DFT results

When intermetallic BaLa₂Ru in R3m is calculated with DFT-LDA, the volume is 34.6 Å³/atom.
When intermetallic MgY₂Co₂ in Immm (1.5 GPa) is calculated with HSE06 hybrid DFT, the volume is 19.0 Å³/atom.
Measurements on P3N5 (Imm2) at ambient pressure find a volume of 9.25 Å³/atom (diffraction). We ran DFT (PBEsol) on gamma-P₃N₅ in Imm2 (16 GPa) and found that its volume is 8.4 Å³/atom.
We ran r²SCAN+rVV10 on CuAgB2O4 in C2 and found that its volume is 11.2 Å³/atom.
We ran r²SCAN+SOC on Rb₂SiF₂Cl₄ in C2/m and found that its volume is 25.0 Å³/atom.
We ran r2SCAN meta-GGA on B₄P₂BiSb in P-4m2 and found that its volume is 15.1 Å³/atom.
We ran DFT (PBEsol) on MgGa₂SiN₄ in I-42m (ε_biax = -3% in the (001) plane) and found that its volume is 10.7 Å³/atom.
We ran EAM (force field) on intermetallic Ta₄Mo in C2/m and found that its volume is 17.5 Å³/atom.